GGA-PBE gives CoNi3O4 (space group Cmmm) (+3% uniaxial strain along [001]) a net magnetic moment of 1.1 μB/atom.
LDA gives VMg4N4 (space group P-43m) (+2.4% biaxial strain in the (110) plane) a net magnetic moment of 0.1 μB/atom.
GGA-PBE predicts that Ni (space group Fm-3m) (started as fcc) has a net magnetic moment of 0.7 μB/atom. Measurements on it find a saturation moment per atom of 0.606 μB (extrapolated to 0 K).
r²SCAN predicts that Co3RuSi4 (space group R3) has a net magnetic moment of 0.1 μB/atom.
LDA gives NiFe3B2 (space group Cmcm) a net magnetic moment of 1.0 μB/atom.
GGA-PBEsol predicts that Fe3Pt (space group P4/mmm) has a net magnetic moment of 2.1 μB/atom. In the lab, Fe0.75Pt0.25 (Pm-3m) shows a saturation moment per atom of 2.15 μB.
optB88-vdW predicts that RuCo3 (space group R-3m) (-3% biaxial strain in the (0001) plane) has a net magnetic moment of 0.9 μB/atom.
GGA-PBEsol predicts that CrS2 (space group Fd-3m) has a net magnetic moment of 0.7 μB/atom.
PBE+U predicts that NiCuLuO4 (space group C2/c) has a net magnetic moment of 0.0 μB/atom.
PBE+D2 gives VSe2 (space group P-3m1) (remark: not the ground state; doubtful) a net magnetic moment of 0.2 μB/atom.
r²SCAN gives ZrMnLiF7 (space group Cmcm) a net magnetic moment of 0.5 μB/atom.
r²SCAN predicts that FeCoNi2 (space group Pmm2) (-1% uniaxial strain along [001]) has a net magnetic moment of 1.5 μB/atom.
GGA-PBEsol gives LaCoCuSi2 (space group I-4m2) a net magnetic moment of 0.1 μB/atom.
GGA-PBEsol predicts that Pt5Er (space group P6/mmm) (-2.4% uniaxial strain along [11-20], other dimensions held) has a net magnetic moment of 0.4 μB/atom.
r²SCAN predicts that ZnGeVO4 (space group Pnma) has a net magnetic moment of 0.0 μB/atom.
HSE predicts that NiO (space group R-3m) has a net magnetic moment of 0.0 μB/atom.
r²SCAN predicts that PdFe7 (space group Cmmm) (+2% uniaxial strain along [100]) has a net magnetic moment of 2.4 μB/atom.
LDA predicts that Sn2AlGaMn2 (space group P4mm) (remark: doubtful: the result may owe much to the strain of another method's geometry) has a net magnetic moment of 0.7 μB/atom.
LDA predicts that MnB4 (space group Immm) (spins alternating (001) planes) has a net magnetic moment of 0.0 μB/atom.
r²SCAN gives MnCr4O10 (space group C2/m) a net magnetic moment of 0.7 μB/atom.
r²SCAN gives Mn3Mg2LiO8 (space group R3m) a net magnetic moment of 0.6 μB/atom.
LDA gives Mn2Te3 (space group R-3c) (-1.6% biaxial strain in the (0001) plane) a net magnetic moment of 0.0 μB/atom.
GGA-PBE gives CoNi2WO6 (space group R3) (at 2 GPa) a net magnetic moment of 0.3 μB/atom.
GGA-PBE predicts that CoRuSi2 (space group P21) has a net magnetic moment of 0.2 μB/atom.
r²SCAN predicts that VRbO3 (space group Pbcm) has a net magnetic moment of 0.0 μB/atom.
PBE+D3(BJ) predicts that VWS2Se2 (space group P-6m2) (-1% uniaxial strain along [1-100]) has a net magnetic moment of 0.1 μB/atom.
GGA-PBEsol predicts that CuAgCo (space group P3m1) (-4.5% biaxial strain in the (0001) plane, other dimensions held) has a net magnetic moment of 0.0 μB/atom.
r²SCAN predicts that V3AuO8 (space group P21/m) has a net magnetic moment of 0.0 μB/atom.
GGA-PBEsol predicts that Co2CuO4 (space group R3m) (+2% uniaxial strain along [0001]) has a net magnetic moment of 0.2 μB/atom.
LDA predicts that SiTiN (space group Pmn21) has a net magnetic moment of 0.1 μB/atom.
r²SCAN gives AlB2-type HoB2 (+1% biaxial strain in the (0001) plane) a net magnetic moment of 1.3 μB/atom. Measurements on HoB2 (P6/mmm) find a net moment of 3 μB/atom (in a field of 5 T, at 2 K, by magnetisation, on a single crystal).
WC predicts that bcc Fe (space group Im-3m) has a net magnetic moment of 2.1 μB/atom. Experimentally, Fe (Im-3m) has a saturation moment per atom of 2.22 μB (from saturation magnetisation).